HSE06 gives a neutral missing oxygen atom (V_O) in alpha-W2ZrO8 a net moment change per monovacancy (ΔM_vac) of 0.00 Bohr magnetons.
r2SCAN predicts that Sc7Pd2Te2 (Imm2) has a cell volume per atom of 22.5 Å^3/atom.
DD-r2SCANH with spin-orbit coupling predicts that rhombohedral Bi7Ca12Ge12SbO48 (R-3, rhombohedral) has a calculated electronic band gap of 3.96 eV.
r2SCAN gives tetragonal Mn-Fe-Co compound MnFe2Co3 (P4/mmm, tetragonal) a highest magnetic moment on any atom of 3.34 Bohr magnetons, a magnetization of 2.37 T, an abs(P(EF)) of 80 % and an energy of the lowest non-ferromagnetic order relative to the ferromagnetic state of 183 meV per magnetic atom.
r2SCAN gives rhombohedral zinc aluminum sulfide (Zn3Al2S6) (R3, rhombohedral) a ΔEf of -1.10 eV/atom.
r2SCAN+rVV10 gives cubic scandium tin oxide (Sc6Sn2O) (Fm-3m, cubic) a highest magnetic moment on any atom of 0.33 Bohr magnetons, a magnetization of 0.29 T, an abs(P(EF)) of 27 % and an energy of the lowest non-ferromagnetic order relative to the ferromagnetic state of 10 meV per magnetic atom.
HSE06 predicts that K3TeCl (P21/m) has a calculated minimum direct band gap of 2.31 eV.
the study of adsorption in the RPA (on RPBE's orbitals and r2SCAN+rVV10's structures) predicts that a (010)-oriented surface of monoclinic bismuth indium sulfide (BiInS2) (P21/m, monoclinic) (sites: 1) has an adsorption energy ΔE_ads of H at the random-phase approximation (RPA) level of 0.84 eV.
r2SCAN predicts that tetragonal Cu2SrGeS4 (I-42m, tetragonal) has a surface energy γ of the (001) face with its energetically favored termination of 0.311 J/m².
r2SCAN+rVV10 gives a tetragonal ordered AlSb0.5As0.5(110) slab (P-4m2, tetragonal) a surface formation energy of 1.03 J/m².
r2SCAN+rVV10 gives cubic praseodymium nickel antimonide (Pr12Ni6Sb) (Im-3, cubic) a cell volume per atom of 26.9 Å^3/atom.
r2SCAN+rVV10 gives trigonal yttrium carbide (Y3C2) (P-3m1, trigonal) a compression modulus of 59 GPa.
r2SCAN predicts that Sr2PtZn3 (Cm) has a shear modulus G of 14 GPa and a modulus of elasticity of 38 GPa.
r2SCAN predicts that hexagonal zirconium beryllium boride (ZrBeB) (P63/mmc, hexagonal) has a ΔEf of -0.63 eV/atom.
r2SCAN+rVV10 gives a (11-20)-oriented surface of hexagonal lutetium gallium oxide (LuGaO3) (P63cm, hexagonal) a semilocal EA of 3.02 eV and an ionisation potential from a semi-local functional of 6.36 eV.
r2SCAN+rVV10 predicts that monoclinic cadmium indium telluride (Cd3In2Te6) (C2, monoclinic) has a shear modulus G of 14 GPa and a modulus of elasticity of 36 GPa.
r2SCAN predicts that rhombohedral Sr6CdSnB6O18 (R-3, rhombohedral) has a mass density of 4.62 g/cm³, an E_hull (compound itself excluded from the hull) of -3 meV per atom and an atomisation energy per atom of 6.06 eV/atom.
r2SCAN gives a (10-11)-oriented surface of rhombohedral titanium antimonide (Ti8Sb) (R-3, rhombohedral) a surface formation energy of 1.64 J/m².
a Pourbaix diagram (r2SCAN, with tabulated energies of ions and oxides) predicts that monoclinic Ca4AsCl5 (C2/m, monoclinic) (pH: 7) has a Pourbaix decomposition energy at pH 7 and 1.23 V of 1.75 eV/atom, an atomic fraction lost to dissolution or gas evolution at pH 7 and 1.23 V (excluding O and H) of 100 % and a V(O-containing solid products)/V(parent) at pH 7, E = 1.23 V of 0.0.
r2SCAN predicts that Ba2Cu2ZrSe5 (C2/m) has a cell volume per atom of 25.2 Å^3/atom.
r2SCAN predicts that Pr24Mg7In (P4/mmm) has a ΔEf of -0.07 eV/atom.
r2SCANh predicts that trigonal barium tin tantalum oxide (Ba7SnTa16O48) (P-31m, trigonal) has a ΔEf of -3.20 eV/atom.
r2SCAN predicts that rhombohedral Al2BaSb2O7 (R32, rhombohedral) has a self-trapped hole level depth of 2.07 eV and a hole self-trapping energy of 0.65 eV.
r2SCAN predicts that cubic Ti-Pt compound TiPt7 (Fm-3m, cubic) has a shear modulus G of 78 GPa and a modulus of elasticity of 212 GPa.